{"formula": "MoNi", "sg": "P4/nmm", "xc": "PET-OMat-S (machine-learned potential)", "volume [Å³ per atom]": 13.4}
{"formula": "tetragonal zirconium dioxide", "observed": "volume 11.13 Å³/atom (diffraction)", "xc": "rigid-ion Morse (force field)", "remark": "doubtful", "volume [Å³ per atom]": 11.0}
{"formula": "TiSiC₂", "sg": "No. 156", "xc": "PET-OMAD-S (machine-learned potential)", "volume [Å³ per atom]": 11.6}
{"formula": "zinc-blende ZnS", "observed": "volume 19.78 Å³/atom (diffraction)", "xc": "PBEsol+D3", "volume [Å³ per atom]": 19.1}
{"formula": "rock-salt RbCl", "sg": "Fm-3m", "observed": "volume 35.63 Å³/atom (diffraction)", "xc": "LAK", "volume [Å³ per atom]": 35.3}
{"formula": "CoCu", "sg": "C2/m", "xc": "DFT (PBE)", "volume [Å³ per atom]": 11.5}
{"formula": "hexagonal cadmium telluride", "observed": "CdTe (F-43m): volume 34.01 Å³/atom (diffraction)", "xc": "bond-order (force field)", "volume [Å³ per atom]": 34.1}
{"formula": "zinc-blende aluminum arsenide", "sg": "No. 216", "observed": "volume 22.67 Å³/atom (diffraction)", "xc": "MACE-MPA-0+D3(BJ) (machine-learned potential)", "volume [Å³ per atom]": 22.8}